Yb3AuIn3Ge2 (P-62m): calculated and measured properties

Volume
- calculated, PBEsol: 22.15 Å³/atom
- calculated, PET-OMat-S (machine-learned potential): 22.55 Å³/atom
- calculated, r2SCAN: 22.81 Å³/atom
- experiment: 22.77 Å³/atom (293 K, diffraction)